When Bi substituting for Sr in BaSr2Sc2O6 [I4/mmm] (1 in 6) is calculated with r2SCAN (remark: doubtful), the theoretical largest spacing between adjacent energy levels near the Fermi level is 2.277 eV. When monoclinic NbO5Ta [C2, #5] is calculated with mTASK, the theoretical largest spacing between adjacent energy levels near the Fermi level is 3.893 eV and the theoretical energy gap between occupied and unoccupied states is 3.893 eV. We ran HSE06 on the Zn(Te)[0] defect in orthorhombic Se3TeZn4 [Amm2, #38] (32-atom supercell) and found that its theoretical largest spacing between adjacent energy levels near the Fermi level is 0.793 eV, its theoretical energy gap between occupied and unoccupied states is 0.000 eV, its net spin magnetic moment per cell is 2 Bohr magnetons and its maximum atom-resolved spin moment is 0.222 Bohr magnetons. When Ba2CoSi2O7 [C2/c] is calculated with HISS, the theoretical largest spacing between adjacent energy levels near the Fermi level is 5.681 eV, the theoretical energy gap between occupied and unoccupied states is 5.681 eV and the maximum atom-resolved spin moment is 2.635 Bohr magnetons. When orthorhombic H2KN [P2_12_12, #18] is calculated with HSE06, the theoretical largest spacing between adjacent energy levels near the Fermi level is 3.637 eV and the theoretical energy gap between occupied and unoccupied states is 3.637 eV. When the Co(Cu) defect (site 2 of 2) in monoclinic Cu2NiO4Sn [P2/m, #10] (25% Co doping) is calculated with HSE06, the theoretical largest spacing between adjacent energy levels near the Fermi level is 0.825 eV, the theoretical energy gap between occupied and unoccupied states is 0.825 eV, the net spin magnetic moment per cell is 6 Bohr magnetons and the maximum atom-resolved spin moment is 2.017 Bohr magnetons. When Th3As4 [I-43d] is calculated with LAK, the theoretical largest spacing between adjacent energy levels near the Fermi level is 0.684 eV and the theoretical energy gap between occupied and unoccupied states is 0.684 eV. As measured, it has a band gap of 0.43 eV (experimental value quoted from the Gmelin handbook). When tetragonal Si3Sn2 [I-4m2, #119] is calculated with GAM, the theoretical largest spacing between adjacent energy levels near the Fermi level is 0.218 eV and the theoretical energy gap between occupied and unoccupied states is 0.218 eV. We ran LDA on orthorhombic AlGa3P4 [I2_12_12_1, #24] and found that its theoretical largest spacing between adjacent energy levels near the Fermi level is 1.503 eV and its theoretical energy gap between occupied and unoccupied states is 1.503 eV. When trigonal As2CdCuLa [P3m1, #156] is calculated with HSE06, the theoretical largest spacing between adjacent energy levels near the Fermi level is 0.637 eV and the theoretical energy gap between occupied and unoccupied states is 0.637 eV. We ran vdW-DF3-opt1 on the As(i)[0] defect in monoclinic AsBa2NZn [P2_1/m, #11] (30-atom supercell) and found that its theoretical largest spacing between adjacent energy levels near the Fermi level is 0.687 eV and its theoretical energy gap between occupied and unoccupied states is 0.000 eV. When a neutral Te-on-Sn antisite (site 3 of 3) in Pb3CdSn3Te7 [P1] (28-atom cell) is calculated with r2SCAN, the theoretical largest spacing between adjacent energy levels near the Fermi level is 0.386 eV and the theoretical energy gap between occupied and unoccupied states is 0.386 eV. We ran PBEsol on the Cd(Sn)[0] defect in tetragonal Cd3SnTe4 [I-42m, #121] (32-atom supercell) and found that its theoretical largest spacing between adjacent energy levels near the Fermi level is 0.432 eV and its theoretical energy gap between occupied and unoccupied states is 0.432 eV. When the Ti(V) defect in triclinic BiMnO5V [P1, #1] (1 out of 4) is calculated with DD-PBE0, the theoretical largest spacing between adjacent energy levels near the Fermi level is 2.508 eV, the theoretical energy gap between occupied and unoccupied states is 2.508 eV, the net spin magnetic moment per cell is 1 Bohr magnetons and the maximum atom-resolved spin moment is 4.342 Bohr magnetons. As measured, undoped BiMnO5V (P-1) has a band gap of 1.8 eV (powder, diffuse reflectance). We ran DSH on the Vac(Mn)[0] defect (10-fold site) in monoclinic BaMn2O14Si4Sr2 [C2, #5] (46-atom supercell) and found that its theoretical largest spacing between adjacent energy levels near the Fermi level is 4.062 eV, its theoretical energy gap between occupied and unoccupied states is 4.062 eV, its net spin magnetic moment per cell is 9 Bohr magnetons and its maximum atom-resolved spin moment is 3.040 Bohr magnetons. When rhombohedral LiO6ScTi2 [R3, #146] is calculated with HSE06, the theoretical largest spacing between adjacent energy levels near the Fermi level is 4.996 eV and the theoretical energy gap between occupied and unoccupied states is 4.996 eV. We ran PBEsol on the Vac(Cd)[0] defect (site 1 of 8) in rhombohedral Cd4S3Se [R3m, #160] (48-atom supercell) and found that its theoretical largest spacing between adjacent energy levels near the Fermi level is 0.672 eV and its theoretical energy gap between occupied and unoccupied states is 0.000 eV. We ran BEEF-vdW on triclinic Br3CuFeI [P1, #1] and found that its theoretical largest spacing between adjacent energy levels near the Fermi level is 0.514 eV and its theoretical energy gap between occupied and unoccupied states is 0.514 eV. We ran HSE06 on the S(Bi)[0] defect in monoclinic BiS4ScTl2 [P2/m, #10] (32-atom supercell) and found that its theoretical largest spacing between adjacent energy levels near the Fermi level is 0.839 eV and its theoretical energy gap between occupied and unoccupied states is 0.000 eV. When the Ga(Cd) defect (next to 1 S, 2 Se and 1 Te) in triclinic Cd5SSeTe3 [P1, #1] (1 out of 15) is calculated with HSE06, the theoretical largest spacing between adjacent energy levels near the Fermi level is 0.796 eV and the theoretical energy gap between occupied and unoccupied states is 0.000 eV. When the Mg(Ga) defect in monoclinic BiGaO3 [P2_1/c, #14] (1 out of 8) is calculated with HSE06, the theoretical largest spacing between adjacent energy levels near the Fermi level is 3.046 eV, the theoretical energy gap between occupied and unoccupied states is 1.225 eV, the net spin magnetic moment per cell is 1 Bohr magnetons and the maximum atom-resolved spin moment is 0.200 Bohr magnetons. We ran PBEsol on the Bi(Ti) defect (site 1 of 2) in monoclinic La2O9SiTi2 [C2/m, #12] (1 out of 4) (remark: doubtful) and found that its theoretical largest spacing between adjacent energy levels near the Fermi level is 1.208 eV. When trigonal Cl2Cu3H6MgO6 [P-3m1, #164] is calculated with PBEsol, the theoretical largest spacing between adjacent energy levels near the Fermi level is 1.654 eV and the theoretical energy gap between occupied and unoccupied states is 0.295 eV. We ran HSE06 on the Br(O) defect (site 1 of 2) in orthorhombic aluminum(III) oxide [Pbcn, #60] (1 out of 24) and found that its theoretical largest spacing between adjacent energy levels near the Fermi level is 3.957 eV, its theoretical energy gap between occupied and unoccupied states is 0.958 eV, its net spin magnetic moment per cell is 1 Bohr magnetons and its maximum atom-resolved spin moment is 0.067 Bohr magnetons. As measured, undoped Al2O3 (α, R-3c) has a band gap of 8.8 eV (300 K).